DFT results

CaRh4Si3 (P4/mmm) by r²SCAN => formation energy -0.95 eV per atom
ordered Hf0.5Ti0.5Ru (P4/mmm), pH: 1 by a Pourbaix diagram (r2SCAN, with tabulated energies of ions and oxides) => driving force to decompose in water at pH 1 and 0.8 V 3.92 eV per atom, share of its atoms other than O and H that dissolve or leave as gas at pH 1 and 0.8 V 25 %, volume of the solids with oxygen that it turns into at pH 1 and 0.8 V, over its own 1.6
AgCuCdSiS4 (I-4) by AFQMC on cohesion (against r2SCAN) => correction by AFQMC to the cohesive energy 0.04 eV per atom
Sr3GeO (Pnma) by r2SCAN+rVV10 => density 4.59 g/cm³, energy above competing phases -22 meV/atom, cohesive energy 4.19 eV/atom
V5P2N (Pbam) by r²SCAN => density 6.01 g/cm³, energy above competing phases 24 meV/atom, cohesive energy 5.34 eV/atom, states at Fermi level 0.49 per eV per atom
Hf2Zn(116) slab (I4/mmm) by r²SCAN => surface energy 2.08 J/m²
Cr4AlGeC2(10-12) slab (P-6m2) by r²SCAN => surface energy 1.70 J/m²
K6MnS4(0001) slab (P63mc) by r²SCAN => surface energy 0.39 J/m²
ordered Zr0.25Ti0.75(0001) slab (P63/mmc) by r²SCAN => surface energy 2.02 J/m²
CsMgI3 (P63/mmc) by HSE06 => computed least direct gap 4.18 eV [expt.: band gap = 4.8 eV (CsNiCl3 type, approximate value)]
ordered CuTe0.5S0.5(102) slab (P-4m2) by r²SCAN => surface energy 0.43 J/m²
MnNi3Ga (C2/c) by r²SCAN => net magnetic moment 0.00 μB per atom
BaCrN2 (I-42d) by r²SCAN => shear modulus 39 GPa, Young's modulus 104 GPa
CaTiN2 (I41/amd) by r²SCAN => net magnetic moment 0.00 μB per atom
Nd5Hf3N8 (R-3m) by r²SCAN => formation energy -1.71 eV per atom
K2Zr(BO3)2 (R-3m) by r²SCAN => formation energy -2.85 eV per atom
ZnSnAsP (I212121) by HSE06 => volume 24.1 Å³ per atom
TiGeSi (Cmcm) by r²SCAN => density 5.43 g/cm³, energy above competing phases 56 meV/atom, cohesive energy 4.89 eV/atom, states at Fermi level 0.23 per eV per atom
Fe5AlSi4(112) slab (P4/mmm), spin-unpolarized by r²SCAN => surface energy 2.63 J/m²
SrLaAu3(111) slab (Cmcm) by r²SCAN => surface energy 0.73 J/m²
MgTe2O5 (Pbcn) by r2SCAN+rVV10 => formation energy -1.66 eV per atom
HfCrSi (Pnma), no spin by r²SCAN => density 9.56 g/cm³, cohesive energy 5.37 eV/atom, states at Fermi level 0.459 per eV per atom
V6O11 (P-1) by r2SCAN+U+rVV10 => largest atomic moment 1.38 μB, magnetisation 0.55 T, lead of parallel spins over the best other order 5 meV per magnetic atom
Sr2Cu2CoO2S2 (I4/mmm) by r²SCAN => formation energy -1.56 eV per atom
MnFe4Ga(10-12) slab (P-3m1) by r²SCAN => surface energy 2.12 J/m²
K2PbF4 (Pbam) by HSE06 => computed band gap 5.10 eV
Hf2Zr6Pd3Ag(001) slab (P4/mmm) by r²SCAN => surface energy 1.38 J/m²
MnCo3Ge2 (P-3m1) by r²SCAN => net magnetic moment 1.03 μB per atom
BaBAsO5 (P3121) by HSE06 => computed least direct gap 5.82 eV
SrCa2N2 (P-3m1) by r2SCANh => computed least direct gap 2.89 eV, density 3.53 g/cm³
GaAl2N3 (Cm) by G0W0 with spin-orbit coupling => computed band gap 5.23 eV [expt.: GaAl2N3 (alloy, P63mc): band gap = 4.87 eV (film, optical transmittance and reflectance)]
Sr4H7 (P-43m) by r²SCAN => shear modulus 23 GPa, Young's modulus 56 GPa